First-principles data

Crystal & Space group & System & Functional & Result & experimental value \\
\hline
ScTiB4 & P6/mmm & spin-orbit: if heavy & phonons alone in r2SCAN, at 300 K & phonon-limited resistivity at 300 K in r2SCAN, with any correction for spin-orbit coupling 11.07 μΩ cm; mean free path of electrons at 300 K in r2SCAN, with any correction for spin-orbit coupling 15.7 nm & - \\
AsLaO$_6$Si & No. 188 & - & DFT-r2SCAN & shear modulus 75 GPa; Young's modulus 197 GPa & - \\
Cu3AsO3 & R3c & - & r2SCAN+U & density 5.04 g/cm³; energy above competing phases 65 meV/atom & - \\
Cu$_3$O$_{19}$Ta$_7$ & No. 2 & temperature: 300 & r2SCAN+U & lattice thermal conductivity along c at 300 K by the Boltzmann equation in r2SCAN+U 2.73 W/(m K) & - \\
Be2TeO5 & C2/c & - & DFT-r2SCAN & density 4.80 g/cm³; energy above competing phases 137 meV/atom; cohesive energy 4.87 eV/atom & - \\
Ga$_2$Ir$_2$Li$_2$NbTa & No. 160 & - & r2SCAN+rVV10 & volume 14.2 Å³/atom & - \\
Al$_4$F$_{18}$MgNiTl$_2$ & No. 2 & - & DFT-HSE06 & theoretical least direct gap 5.41 eV & - \\
BaFGaO$_4$Sr$_2$ & No. 140 & - & DFT-r2SCAN & bulk modulus 96 GPa & - \\
PtSb$_3$Th(1 1 0) surface & No. 57 & - & DFT-r2SCAN & work function 4.09 eV & - \\
BSi$_2$Ti$_6$ & No. 189 & - & DFT-r2SCAN & root-mean-square Fermi velocity 3.18 10⁵ m/s; plasma frequency along a 1.86 eV; plasma frequency along b 1.86 eV; plasma frequency along c 4.47 eV & - \\
ZnThN2 & R-3m & - & r2SCAN, from the elastic constants & longitudinal sound speed of a polycrystal 4.96 km/s; shear sound speed of a polycrystal 2.24 km/s; Debye temperature from the elastic constants 269 K & - \\
CsNi$_2$Te$_2$ & No. 139 & - & DFT-r2SCAN & formation energy -0.46 eV/atom & - \\
MnCoB2 & Pmn21 & - & DFT-r2SCAN & volume 8.0 Å³/atom & - \\
BeMn$_2$Ni & No. 129 & - & DFT-r2SCAN & shear modulus 53 GPa; Young's modulus 136 GPa & - \\
FeMn$_4$N$_6$Zn & No. 12 & - & DFT-r2SCAN & magnetic moment 0.00 μB/atom & - \\
SrZnO2 & Pnma & (102) surface & r2SCAN+rVV10 & surface energy 1.35 J/m2 & - \\
Ba$_3$OSi & No. 167 & - & DFT-HSE06 & theoretical band gap 0.44 eV & Ba3OSi (orthorhombic inverse perovskite, Pnma): band gap = 0.62 eV (ceramic, 300 K, diffuse reflectance) \\
Cu$_2$GeMg & No. 141 & - & phonons alone in r2SCAN, at 300 K & mean free path of electrons at 300 K in r2SCAN 12.2 nm & - \\
C40 TaSi2 & P6422 & - & Eliashberg theory (on r2SCAN's linear response, with PBEsol's spin-orbit correction) & product of λ and the phonons' mean square energy in r2SCAN, with any correction for spin-orbit coupling 338 meV²; logarithmic mean energy of the phonons that couple in r2SCAN, with any correction for spin-orbit coupling 23.5 meV & - \\
Sb$_2$Te$_3$Zn$_4$ & No. 17 & - & r2SCAN+rVV10 & magnetic moment 0.00 μB/atom & - \\
HfNbC & Pmn21 & - & DFT-r2SCAN & shear modulus 109 GPa; Young's modulus 278 GPa & - \\
CsLaNi3Hf2Te6 & P31m & - & DFT-r2SCAN & shear modulus 10 GPa; Young's modulus 25 GPa & - \\
CrO$_8$Ti$_2$V$_2$ & No. 7 & - & r2SCAN+U & magnetic moment 0.08 μB/atom & - \\
Ba$_2$Sb$_4$Si & No. 2 & - & DFT-r2SCAN & formation energy -0.68 eV/atom & - \\